{"formula": "Cd₆S₅Se", "sg": "R3m", "xc": "GGA-PBEsol", "formation energy [eV per atom]": -0.63}
{"formula": "Br₃ClCs₂Hg", "sg": "Immm", "xc": "LDA", "mean electron effective mass [electron masses]": 0.53}
{"formula": "In₃OsSc₂", "sg": "P4/mmm", "xc": "GGA-PBEsol", "remark": "without LO-TO splitting", "highest zone-center phonon frequency [cm⁻¹]": 297}
{"formula": "CuNiTe", "sg": "F-43m", "case": "-3% (001) biaxial strain", "xc": "PET-OMat-S (machine-learned potential)", "remark": "without LO-TO splitting", "highest zone-center phonon frequency [cm⁻¹]": 220}
{"formula": "orthorhombic barium indate", "case": "+1% (001) biaxial strain", "xc": "AM05", "computed band gap [eV]": 0.92, "experiment": "Ba2In2O5 (Ima2): optical gap = 2.94 eV (at an unstated temperature, by diffuse reflectance spectroscopy, on a polycrystal)"}
{"formula": "Ba2AgAuO4", "sg": "C2/m", "case": "+3.38% shear strain between [100] and [001]", "xc": "GGA-PBEsol", "energy relative to the unstrained cell [meV/atom]": 2.162, "shear stress [GPa]": 1.173}
{"formula": "Al₂Ga₂InSb₅", "sg": "I-4m2", "xc": "PET-MAD-S 1.6 (machine-learned potential)", "lowest optical phonon at the zone centre (negative if imaginary) [cm⁻¹]": 41.15}
{"formula": "KO₂Sc", "sg": "P6₃/mmc", "xc": "AK13", "computed band gap [eV]": 4.71}
{"formula": "Br₂FrKNaORb", "sg": "Imm2", "xc": "GGA-PBEsol", "remark": "doubtful", "hole mass (harmonic mean over directions) [m_e]": 2.345}
{"formula": "HfO₇Si₂V", "sg": "C2", "case": "P = 4.5 GPa", "xc": "GGA-PBEsol", "largest spin moment on one atom [μB]": 2.255}
{"formula": "FeNbTi₂V₂", "sg": "C2/m", "case": "-1.5% (100) biaxial strain", "xc": "r2SCAN+rVV10", "computed band gap [eV]": 0.00}
{"formula": "CoNi₂Pd", "sg": "P4/mmm", "xc": "PET-OMat-S (machine-learned potential)", "remark": "without LO-TO splitting", "highest zone-center phonon frequency [cm⁻¹]": 253}
{"formula": "AlRu₃Ti₂", "sg": "P4/mmm", "case": "+2.4% (001) biaxial strain", "xc": "SevenNet-l3i5 (machine-learned potential)", "remark": "without LO-TO splitting", "highest zone-center phonon frequency [cm⁻¹]": 387}
{"formula": "germanium monosulfide (GeS)", "sg": "P2₁/m", "xc": "LDA", "density of states within about 0.4 eV of the Fermi level [states/eV per atom]": 0.089, "highest zone-centre vibration of the computed cell [cm⁻¹]": 418.5}
{"formula": "Zr2Pd4ZnAl", "sg": "P-3m1", "xc": "PET-OMat-S (machine-learned potential)", "lowest optical phonon at the zone centre (negative if imaginary) [cm⁻¹]": 73.35}
{"formula": "GaSbSeTe₂", "sg": "C2/m", "case": "lattice fixed to that of ScSbSeTe₂", "xc": "HSE06+D3(BJ)", "computed band gap [eV]": 0.00}
{"formula": "Zn2GeSiP4", "sg": "I-42m", "case": "on the lattice of Zn2GeSiAs4", "xc": "optB88-vdW", "remark": "doubtful: the gap is so narrow that the bands may be crossed or inverted", "computed smallest direct gap [eV]": 0.086}
{"formula": "AuCdSn", "sg": "F-43m", "xc": "GAM", "formation energy [eV per atom]": -0.03}
{"formula": "H₆LaOs", "sg": "R-3m", "xc": "r²SCAN", "density [g/cm³]": 7.266, "mean distance to the nearest neighbour [Å]": 1.814, "lattice constant a [Å]": 4.805, "lattice constant c [Å]": 11.49, "mean distance from the La site to its 12 nearest neighbours [Å]": 2.631}
{"formula": "Ga₃IrLa", "sg": "I4mm", "case": "lattice fixed to that of LaNiGa₃", "xc": "r²SCAN", "density of states within about 0.2 eV of the Fermi level [states/eV per atom]": 0.515}
{"formula": "HfPtSi", "sg": "F-43m", "xc": "LDA", "lowest optical phonon at the zone centre (negative if imaginary) [cm⁻¹]": 187.7}
{"formula": "O₆PbRuTe", "sg": "P312", "case": "-2% (0001) biaxial strain", "xc": "HSE06", "computed band gap [eV]": 1.68}
{"formula": "barium aluminum tantalate (Ba₂AlTaO₆)", "sg": "Fm-3m", "case": "P = 2 GPa", "xc": "r²SCAN", "lattice constant a [Å]": 7.945, "density [g/cm³]": 7.663, "mean distance to the nearest neighbour [Å]": 2.139, "shortest distance from Ba to its first shell of neighbours [Å]": 2.809, "longest distance from Ba to its first shell of neighbours [Å]": 2.809, "change in volume [%]": -1.087}
{"formula": "CNNaO", "sg": "R3m", "case": "P = 7.5 GPa", "xc": "r2SCAN+rVV10", "volume [Å³ per atom]": 11.4, "experiment": "CNNaO (R3m) at ambient pressure: volume = 13.93 Å³/atom (diffraction)"}